Co5 Ni3 Pt2 (Amm2) / r2SCAN+rVV10 / net spin moment: 1.3 μB per atom
Co5 Fe3 Mn2 (P4/mmm) / PBEsol / length of lattice vector a: 2.430 Å / c: 17.28 Å / density ρ: 9.308 g/cm³ / average distance from each atom to its closest neighbor: 2.413 Å / shortest bond length from Co to its first coordination sphere: 2.399 Å / longest Co bond length in the first coordination shell: 2.471 Å
Cu4ZrSnSe6 (Cm) / MACE-MPA-0 (machine-learned potential) / volume per atom: 24 Å3/atom
Br2 C1 Se4 (Pna2_1) / HSE06 (remark: doubtful: it includes the strain energy of another functional's geometry) / formation energy from the elements: 0.1 eV/atom
Au4MnTe4 (I-42m) / AM05 (remark: doubtful: it includes the strain energy of another functional's geometry) / formation energy from the elements: 0.0 eV/atom
Hg1 K1 Rb1 Sb1 (P6_3mc) / HSE06 (remark: doubtful: it includes the strain energy of another functional's geometry) / total energy with respect to the P-6m2 structure: 1.01 meV/atom
Ge1 La3 S2 (C2/c) / r2SCAN / density ρ: 5.586 g/cm³ / average distance from each atom to its closest neighbor: 3.010 Å / length of lattice vector a: 7.379 Å / lattice parameter b: 12.78 Å / c: 7.404 Å / lattice parameter β (conventional cell): 109.5 degrees
Zr2Ti2C3 (C2/m) / PBEsol / density of states within about 0.2 eV of the Fermi energy: 0.435 states/eV per atom
Ba2 Ge1 Se4 (P2_1/m), +2% (100) biaxial strain / r2SCAN / volume per atom: 32 Å3/atom [lab value: unstrained Ba2 Ge1 Se4 (P21/m): volume = 30.72 Å³/atom (diffraction)]
Cr1 Zn1 (P4/mmm) / r2SCAN (remark: not the ground state; doubtful) / density of states within about 0.2 eV of the Fermi energy: 0.683 states/eV per atom / avg. Fermi velocity v_F: 3.767 10⁵ m/s
Ag2 Al4 Cu1 Ir1 (P3m1), +1.5% (0001) biaxial strain / vdW-DF / density of states within about 0.2 eV of the Fermi energy: 0.238 states/eV per atom
Cu2 S4 Sn1 Zn1 (Ama2) / PBEsol+D3(BJ) / density of states within about 0.4 eV of the Fermi energy: 0.282 states/eV per atom
Fe1 Hf4 Zn3 (P4/mmm), AFM stacking of FM (001) layers / r2SCAN / volume per atom: 17 Å3/atom
Bi2 La4 Lu1 Sb2 Zr3 (C2) / PBEsol / formation energy from the elements: -0.7 eV/atom
GaAl2P2As (P3m1) / TPSS (remark: doubtful: it includes the strain energy of another functional's geometry) / formation energy from the elements: -0.5 eV/atom
Si1 Sn1 (P4_122), +5.4% [100]/[001] shear strain / PBEsol / strain energy: 9.367 meV/atom / shear stress τ: 2.173 GPa
Pb4SbAsBr2 (I-4m2) / PET-OMat-S (machine-learned potential) / lowest zone-centre optic mode frequency (negative when imaginary): -34.77 cm-1
α-GeTe, +1.5% [1-100]/[11-20] shear strain / PBEsol / strain energy: 0.800 meV/atom / shear stress τ: 0.651 GPa
Mg3 S4 Te2 Zn3 (P3m1) / BEEF-vdW (remark: doubtful: the gap is so narrow that the bands may be inverted) / CBM effective mass: 0.17 mₑ
CsKNaYCl6 (F-43m) / LDA (remark: doubtful) / m_h* (harmonic average over directions): 1.521 mₑ
Br2 Li5 N1 (Immm) / PBEsol (remark: doubtful) / m_h* (harmonic average over directions): 4.367 mₑ
Br2 Li4 O1 (I4/mmm), +2% (110) biaxial strain / HSE06 / length of lattice vector a: 3.924 Å / c: 14.07 Å / density ρ: 3.121 g/cm³ / average distance from each atom to its closest neighbor: 2.150 Å / shortest bond length from Li to its first coordination sphere: 1.880 Å / longest Li bond length in the first coordination shell: 1.962 Å
Br2 Cs2 F4 Hf1 (C2/m), +1% (001) biaxial strain / r2SCAN / volume per atom: 29 Å3/atom
Ge6 Pt7 Ti4 (Im-3m), external pressure of 2.5 GPa / r2SCAN / volume per atom: 16 Å3/atom
Sn4Zn4Te3Se5 (Cmm2), Cmm2 order with 58% unlike pairs / rev-vdW-DF2 / volume per atom: 28 Å3/atom
theta-Al2Cu / r2SCAN / volume per atom: 14 Å3/atom [lab value: volume = 14.96 Å³/atom (diffraction)]
Ba1 O2 Pb1 (P4/mmm) / r2SCAN / bulk modulus K: 86 GPa
Ba6Re2N6O (R-3), -1.6% biaxial strain in the (0001) plane / PBEsol / volume per atom: 21 Å3/atom
C6H6N2O2Te (P-1), external pressure of 1.5 GPa / HSE06+D3(BJ) / volume per atom: 10 Å3/atom
Ce1 Cs2 I6 (P-3m1) / PBEsol / bulk modulus K: 11 GPa
Ag3 Cl5 (C2/m), uniaxial [010] strain of +1% / r2SCAN / theoretical energy band gap: 0.0 eV
C5H12Cl2N4OZn (P-1), external pressure of 1.5 GPa / r2SCAN+D3(BJ) / length of lattice vector a: 7.069 Å / lattice parameter b: 7.830 Å / c: 8.724 Å / density ρ: 1.985 g/cm³ / average distance from each atom to its closest neighbor: 1.244 Å / shortest bond length from Zn to its first coordination sphere: 1.952 Å [lab value: C5H12Cl2N4OZn (P-1): a = 7.878, b = 7.895, c = 9.16 Å (single crystal, 100 K, single-crystal X-ray diffraction, on the paper's own axes)]